r2SCAN predicts that YAu2 in I4/mmm has a formation energy of -0.93 eV per atom. As measured, YAu2 (I4/mmm) has a formation enthalpy of -253.8 kJ/mol (high-temperature direct synthesis calorimetry).

MS2 gives CsIO3 in R3m a volume of 20.6 Å³ per atom. When it is measured, the volume is 20.37 Å³/atom (296 K, diffraction).

vdW-DF-cx predicts that orthorhombic LaInO<sub>3</sub> has a volume of 14.0 Å³ per atom. In experiments on it, the volume is 13.97 Å³/atom (295 K, diffraction).

r²SCAN+rVV10 gives tetragonal BiOI in P4/nmm (remark: the highest of several in any direction) a LO phonon at Γ of 498 cm⁻¹.

rev-vdW-DF2 gives TiAl3-type TaPd<sub>3</sub> a lattice constant a of 3.903 Å and a lattice constant c of 8.010 Å. In the lab, it shows a = 3.89 Å (TiAl3 type (DO22)).

HSE06 gives perovskite KZnF<sub>3</sub> an isotropic shear modulus of 37.4 GPa, an isotropic Young's modulus of 96.7 GPa, an isotropic Poisson's ratio of 0.292, an elastic constant C11 of 131 GPa, an elastic constant C12 of 51.1 GPa and an elastic constant C13 of 51.1 GPa. In experiments on it, the shear modulus is 39.2 GPa (Voigt average of measured elastic constants), the Poisson's ratio is 0.289 (perovskite, 295 K, Hill average of measured single-crystal constants, ultrasonic pulse), the C11 is 134.5 GPa and the C12 is 52.7 GPa.

AM05 gives Zn<sub>4</sub>Si<sub>2</sub>O<sub>7</sub>(OH)<sub>2</sub>·H<sub>2</sub>O in Imm2 a volume of 11.6 Å³ per atom. When Zn4Si2O7(OH)2·H2O (Imm2) is measured, the volume is 11.53 Å³/atom (diffraction).

AM05 gives rock-salt RbF (remark: without LO-TO splitting) a highest zone-center phonon of 131 cm⁻¹. As measured, it has a highest zone-centre phonon of 156 cm⁻¹ (far-infrared reflection).

RPBE gives alpha-quartz-type GaAsO<sub>4</sub> an isotropic shear modulus of 23.7 GPa, an isotropic Young's modulus of 57.9 GPa, an isotropic Poisson's ratio of 0.219, an elastic constant C11 of 55.0 GPa, an elastic constant C12 of 17.5 GPa and an elastic constant C13 of 22.6 GPa. Experiment gives GaAsO4 (P3121) a C11 of 59.3 GPa (by Brillouin spectroscopy, on a single crystal) and a C12 of 21.1 GPa (single crystal, Brillouin spectroscopy).

LDA gives Cs2AgBiBr6 in Fm-3m (remark: without LO-TO splitting) a highest zone-center phonon of 188 cm⁻¹. In the lab, it shows a highest zone-centre phonon of 177 cm⁻¹ (by Raman spectroscopy, on a single crystal).

BLYP predicts that orthorhombic Al<sub>2</sub>W<sub>3</sub>O<sub>12</sub> has a calculated band gap of 4.34 eV.

HSEsol predicts that B1 RbI has an elastic constant C33 of 27.7 GPa, an elastic constant C44 of 3.0 GPa and an elastic constant C66 of 3.0 GPa. Measurements on it find a C44 of 2.81 GPa (single crystal, 240 K).